DFT results

ZnSiO3 (C2/m), -0.75% uniaxial strain along [010] by HSE06@PBE → computed smallest direct gap 4.817 eV
TiFeCl6 (R3) by optB88-vdW → largest spin moment on one atom 3.557 μB
BaSrZr2O6 (Amm2) by SevenNet-l3i5 (machine-learned potential) (remark: without LO-TO splitting) → top optical phonon 723 cm-1
trigonal In2AlN3 (P-3m1), uniaxial ε_[11-20] = +2.4%, ε⊥ = 0 by HSE06@PBE → computed smallest direct gap 1.705 eV
rhombohedral RuCo2NiSi8 (R3m), -3% [0001] uniaxial strain by GGA-PBEsol → density of states within about 0.4 eV of the Fermi level 0.341 states/eV per atom
HfO2 (P42/nmc), -1.6% biaxial strain in the (001) plane by GGA-PBEsol → lowest optical phonon at the zone centre (negative if imaginary) 112.0 cm⁻¹, mean electronic relative permittivity 5.128; vs measured: unstrained HfO2 (phase not stated): electronic permittivity = 4 (refractive index squared)
TiMoIr4 (F-43m) by GGA-PBEsol → volume 15.4 Å³/atom
trigonal carborundum (SiC) (P3m1), (10-10) biaxial strain, ε = -3% by GGA-PBE → mean electron mass 0.36 m_e; vs measured: unstrained SiC (phase not stated): electron mass = 0.6 m_e (mean value)
tetragonal ordered PbS0.5Se0.5 (P4/nmm), under +2.25% shear between [100] and [001] by DFT-LDA → lowest optical phonon at the zone centre (negative if imaginary) 27.65 cm⁻¹
A15 Nb3Si by GGA-PBEsol → computed band gap 0.00 eV; vs measured: band gap = 0 eV (A15, a metal, no gap)
orthorhombic magnesium selenate (MgSeO4) (Cmcm) by MACE-MPA-0 (machine-learned potential) → volume 12.8 Å³/atom
trigonal ordered Bi2Se0.75S0.25 (P3m1) by GGA-PBE → volume 31.4 Å³/atom
hexagonal Ta5N6 (P63/mcm), (0001) biaxial strain, ε = -1% by GGA-PBEsol → lattice constant a 5.120 Å, lattice constant c 10.42 Å, density 13.88 g/cm³, mean distance to the nearest neighbour 2.131 Å, shortest distance from N to its first shell of neighbours 2.121 Å, longest distance from N to its first shell of neighbours 2.181 Å; vs measured: unstrained Ta5N6 (hexagonal, P63/mcm): a = 5.16, c = 10.27 Å (X-ray and neutron diffraction)
Ti3Pt3Ge2Si (P3m1), -1% biaxial strain in the (0001) plane by GGA-PBE → volume 17.4 Å³/atom
rhombohedral Li2TaNbO6 (R3), at 4 GPa by GGA-PBEsol → volume 10.2 Å³/atom
orthorhombic ScHf2Nb (Pmm2), (001) biaxial strain, ε = -0.75% by rSCAN → density of states within about 0.2 eV of the Fermi level 0.813 states/eV per atom, mean Fermi velocity 3.247 10⁵ m/s
tetragonal Li2NiH4 (I4/mmm), lattice fixed to that of Li2PdH4 by MACE-MPA-0+D3(BJ) (machine-learned potential) → shear modulus (Hill average) 11.52 GPa, Young's modulus (Hill average) 29.08 GPa, elastic constant C11 80.43 GPa, elastic constant C12 -12.69 GPa, elastic constant C13 -1.28 GPa, elastic constant C33 54.58 GPa
GeHf2C2Sn (P3m1) by PET-MAD-S 1.6 (machine-learned potential) → shear modulus (Hill average) 36.14 GPa, Young's modulus (Hill average) 98.00 GPa, elastic constant C11 155.3 GPa, elastic constant C12 78.91 GPa, elastic constant C13 93.63 GPa, elastic constant C33 185.7 GPa
hexagonal tungsten(IV) sulfide (WS2) (P63/mmc), -2.4% [11-20] uniaxial strain by PBE+D3(BJ) → volume 17.1 Å³/atom; vs measured: unstrained WS2 (P63/mmc): volume = 17.68 Å³/atom (diffraction)
rhombohedral La5LuO9 (R3) by rSCAN (remark: doubtful) → hole mass (harmonic mean over directions) 2.323 m_e
triclinic RbNi2O3 (P-1) by r²SCAN → largest spin moment on one atom 1.070 μB
WSSe, 2D sheet, biaxial strain ε∥ = +2.4% by GGA-PBEsol → lowest optical phonon at the zone centre (negative if imaginary) 198.9 cm⁻¹
orthorhombic Pb3ZrSn2O9 (Pmm2), (001) biaxial strain, ε = -0.5% by PET-OMAD-S (machine-learned potential) → energy relative to the unstrained cell 0.518 meV/atom, mean in-plane stress, positive in tension -1.189 GPa
LiFe2Ni3O8 (R3m) by r²SCAN → largest spin moment on one atom 3.890 μB